beta′-AgZn (Pm-3m) by DFT (PBE) -> elastic tensor component C44 54.83 GPa, VRH Poisson's ratio 0.386 [observed: C44 54.8 GPa (ultrasonic pulse-echo data of Matsuo 1980)]
ScMgSe2I (I-4m2) by DFT-LDA -> elastic tensor component C44 -32.81 GPa
CdIn2HfO6 (P-6m2) by SevenNet-l3i5 (machine-learned potential) -> elastic tensor component C44 38.25 GPa
Li2GaAlGe2 (R3m) by DFT (PBE) -> elastic tensor component C44 41.30 GPa, VRH Poisson's ratio 0.173, aggregate compressional wave velocity VP 5.416 km/s, transverse wave speed cT in a polycrystalline solid 3.404 km/s, Debye temperature derived from elastic moduli 422.8 K
SiZrCN (P4/mmm) by PET-OMAD-S (machine-learned potential) -> elastic tensor component C44 80.38 GPa, VRH Poisson's ratio 0.209, aggregate compressional wave velocity VP 8.274 km/s, transverse wave speed cT in a polycrystalline solid 5.016 km/s, Debye temperature derived from elastic moduli 742.0 K
Al4CuRh (P4/mmm) by PET-OMat-S (machine-learned potential) -> elastic tensor component C44 43.22 GPa, VRH Poisson's ratio 0.318, aggregate compressional wave velocity VP 6.085 km/s, transverse wave speed cT in a polycrystalline solid 3.143 km/s, Debye temperature derived from elastic moduli 409.6 K
MgCdZn2Se4 (P3m1) by MACE-MPA-0 (machine-learned potential) -> elastic tensor component C44 15.64 GPa
Pb3Ge5 (P3m1) by SevenNet-l3i5 (machine-learned potential) (remark: doubtful: it relaxed to a cell whose proportions differ from the given one's by over 8%) -> elastic tensor component C44 4.69 GPa
CaAl2Si2-type BaCd2As2 (P-3m1) by DFT (PBEsol) -> elastic tensor component C44 25.26 GPa, VRH Poisson's ratio 0.264, aggregate compressional wave velocity VP 3.771 km/s, transverse wave speed cT in a polycrystalline solid 2.137 km/s, Debye temperature derived from elastic moduli 236.0 K
PdPtTi6 (P4/mmm) by PET-OMat-S (machine-learned potential) -> elastic tensor component C44 21.03 GPa
face-centered cubic gold by r2SCAN meta-GGA -> elastic tensor component C44 26.11 GPa, VRH Poisson's ratio 0.443, aggregate compressional wave velocity VP 3.114 km/s, transverse wave speed cT in a polycrystalline solid 0.993 km/s, Debye temperature derived from elastic moduli 129.6 K [observed: C44 42.3 GPa, Poisson's ratio 0.42 (hard drawn), longitudinal speed of sound 3240 m/s (293 K, hard-drawn), transverse speed of sound 1.2 km/s (approximate), Debye temperature 170 K (3-layer polytype, calorimetric, Debye curve fitted where Cm = half of 3R)]
MoW2O9 (P4/mmm) by PET-OMat-S (machine-learned potential) -> elastic tensor component C44 73.82 GPa, VRH Poisson's ratio 0.244, aggregate compressional wave velocity VP 8.055 km/s, transverse wave speed cT in a polycrystalline solid 4.686 km/s, Debye temperature derived from elastic moduli 639.1 K
ordered HgS0.5Se0.5 (P-4m2) by AM05 -> elastic tensor component C44 23.17 GPa, VRH Poisson's ratio 0.361, aggregate compressional wave velocity VP 3.078 km/s, transverse wave speed cT in a polycrystalline solid 1.434 km/s, Debye temperature derived from elastic moduli 159.3 K
fcc indium by DFT (PBE) -> elastic tensor component C44 8.17 GPa
rocksalt indium phosphide by DFT (PBEsol) -> elastic tensor component C44 28.04 GPa
chalcopyrite copper gallium diselenide by DFT (PBEsol) -> elastic tensor component C44 40.93 GPa, VRH Poisson's ratio 0.317, aggregate compressional wave velocity VP 4.479 km/s, transverse wave speed cT in a polycrystalline solid 2.320 km/s, Debye temperature derived from elastic moduli 277.1 K [observed: Debye temperature 275 K (chalcopyrite)]
Cd4SSeTe2 (P3m1) by MACE-MPA-0 (machine-learned potential) -> elastic tensor component C44 10.66 GPa, VRH Poisson's ratio 0.348, aggregate compressional wave velocity VP 3.219 km/s, transverse wave speed cT in a polycrystalline solid 1.555 km/s, Debye temperature derived from elastic moduli 163.1 K
RuVHf2 (P4/mmm) by MACE-MPA-0 (machine-learned potential) -> elastic tensor component C44 52.76 GPa, VRH Poisson's ratio 0.306, aggregate compressional wave velocity VP 4.379 km/s, transverse wave speed cT in a polycrystalline solid 2.316 km/s, Debye temperature derived from elastic moduli 296.3 K
InAl5N6 (P4/mmm) by PET-MAD-S 1.6 (machine-learned potential) -> elastic tensor component C44 232.1 GPa, VRH Poisson's ratio 0.219, aggregate compressional wave velocity VP 9.590 km/s, transverse wave speed cT in a polycrystalline solid 5.754 km/s, Debye temperature derived from elastic moduli 905.9 K
B2 rhodium aluminide (Pm-3m) by DFT (PBE) -> elastic tensor component C44 109.2 GPa, isotropically averaged Drude plasma energy 4.859 eV, directionally averaged resistivity–mean free path product 17.03 10⁻¹⁶ Ω m², VRH Poisson's ratio 0.298, aggregate compressional wave velocity VP 6.318 km/s, transverse wave speed cT in a polycrystalline solid 3.386 km/s
In2CaSbP (P63mc) by MACE-MPA-0 (machine-learned potential) -> elastic tensor component C44 21.60 GPa, VRH Poisson's ratio 0.296, aggregate compressional wave velocity VP 3.743 km/s, transverse wave speed cT in a polycrystalline solid 2.015 km/s, Debye temperature derived from elastic moduli 217.5 K
Y2TiGe2 (P4/mbm) by PET-OMat-S (machine-learned potential) -> elastic tensor component C44 71.97 GPa, VRH Poisson's ratio 0.239, aggregate compressional wave velocity VP 5.269 km/s, transverse wave speed cT in a polycrystalline solid 3.083 km/s, Debye temperature derived from elastic moduli 364.1 K
In8AgCuMn2 (P422) by MACE-MPA-0 (machine-learned potential) -> elastic tensor component C44 19.84 GPa, VRH Poisson's ratio 0.333, aggregate compressional wave velocity VP 3.209 km/s, transverse wave speed cT in a polycrystalline solid 1.608 km/s, Debye temperature derived from elastic moduli 193.1 K
ordered Zn0.5Hg0.5Se (P-4m2) by DFT (PBE) (remark: doubtful) -> elastic tensor component C44 26.77 GPa, VRH Poisson's ratio 0.332, aggregate compressional wave velocity VP 3.368 km/s, transverse wave speed cT in a polycrystalline solid 1.688 km/s, Debye temperature derived from elastic moduli 187.9 K
Sn3TiS8 (R-3m) by SevenNet-l3i5 (machine-learned potential) -> elastic tensor component C44 18.76 GPa, VRH Poisson's ratio 0.272, aggregate compressional wave velocity VP 4.078 km/s, transverse wave speed cT in a polycrystalline solid 2.282 km/s, Debye temperature derived from elastic moduli 264.0 K
PbYPS (P4/mmm) by MACE-MPA-0 (machine-learned potential) -> elastic tensor component C44 23.41 GPa
ordered W0.375Mo0.625N (P-6m2) by PET-OMAD-S (machine-learned potential) -> elastic tensor component C44 211.1 GPa, VRH Poisson's ratio 0.280, aggregate compressional wave velocity VP 7.055 km/s, transverse wave speed cT in a polycrystalline solid 3.899 km/s, Debye temperature derived from elastic moduli 602.4 K
Ga3PAsSb (P3m1) by PET-OMat-S (machine-learned potential) -> elastic tensor component C44 31.28 GPa, VRH Poisson's ratio 0.243, Vickers hardness (empirical model) 5.150 GPa, aggregate compressional wave velocity VP 4.540 km/s, transverse wave speed cT in a polycrystalline solid 2.646 km/s, Debye temperature derived from elastic moduli 299.6 K
CsCl-type CdAg by DFT (PBEsol) -> elastic tensor component C44 63.82 GPa
Ni2PtFe4 (R-3m) by EAM (force field) -> elastic tensor component C44 56.35 GPa
B3NPAs (P3m1) by PET-MAD-S 1.6 (machine-learned potential) -> elastic tensor component C44 133.0 GPa, VRH Poisson's ratio 0.270, Vickers hardness (empirical model) 15.51 GPa, aggregate compressional wave velocity VP 8.989 km/s, transverse wave speed cT in a polycrystalline solid 5.047 km/s, Debye temperature derived from elastic moduli 764.7 K
SnSi2C3 (P3m1) by PET-OMat-S (machine-learned potential) -> elastic tensor component C44 114.3 GPa, VRH Poisson's ratio 0.193, Vickers hardness (empirical model) 19.65 GPa, aggregate compressional wave velocity VP 8.523 km/s, transverse wave speed cT in a polycrystalline solid 5.255 km/s, Debye temperature derived from elastic moduli 746.0 K